First-principles data

Task: estimate the r2SCAN+D3(BJ) result for GaB₃N₃P in P3m1.
Answer: formation energy 0.05 eV per atom

Task: estimate the PBE result for elpasolite caesium silver indium chloride (+4.5% biaxial strain in the (001) plane).
Answer: volume 32.1 Å³ per atom
As measured, unstrained Cs2AgInCl6 (Fm-3m) has a volume of 28.68 Å³/atom (213 K, diffraction).

Task: estimate the PBE result for Sn₂GeSi₃N₈ in Pm (-2.4% uniaxial strain along [001]).
Answer: volume 12.5 Å³ per atom

Q: What does r2SCAN give for GeSi₂ in P3m1 (on the lattice of SnSi2)?
A: The calculated smallest direct gap is 0.588 eV.

Task: estimate the PBE result for LiAsSe₂ in C2/m (started as P-1) (remark: doubtful: it includes the strain energy of another functional's geometry).
Answer: energy relative to the C2/m structure -0.05 meV/atom

Q: What does PBE give for Lu₂MoN₂O₂ in P6̄m2 (at 2.5 GPa) (remark: doubtful)?
A: The spin polarisation near the Fermi level is -21.79 %.

Task: estimate the PET-OMAD-S (machine-learned potential) result for In₃Al₂BN₆ in P3m1.
Answer: volume 12.2 Å³ per atom

Q: What does PBEsol give for Ca₂TiCrO₆ in P4/mmm (at 4 GPa)?
A: The net magnetic moment is 0.20 μB per atom.

Q: What does r2SCAN give for a 2D sheet of SnGeBi₄Se₈ (+0.5% biaxial strain in its plane) (remark: doubtful)?
A: The ionization potential is 5.86 eV.

Q: What does MACE-MPA-0 (machine-learned potential) give for Al₅P₃As₂ in R3m (+2% uniaxial strain along [0001]) (remark: without LO-TO splitting)?
A: The highest zone-center phonon frequency is 425 cm⁻¹.

Task: estimate the PBE0@PBE result for a sheet of HfZrS2Se2.
Answer: ionization potential 6.72 eV

Q: What does LAK give for EuGaAl₃ in I4̄m2 (+2% biaxial strain in the (001) plane, other dimensions held)?
A: The net magnetic moment is 1.38 μB per atom.

Q: What does HSE06@PBE give for K₄PbO₄ in P1̄?
A: The calculated band gap is 3.28 eV.

Task: estimate the r2SCAN result for CaGa2 in P63/mmc (-1% biaxial strain in the (0001) plane).
Answer: strain normal to the (0001) plane 0.849 %

Task: estimate the LAK result for Al₂AsSb in P4̄m2 (+3% biaxial strain in the (001) plane).
Answer: lowest optical phonon at the zone centre (negative if imaginary) 95.39 cm⁻¹

Task: estimate the LDA result for RuNiCu in Fmm2 (at 10 GPa).
Answer: calculated band gap 0.00 eV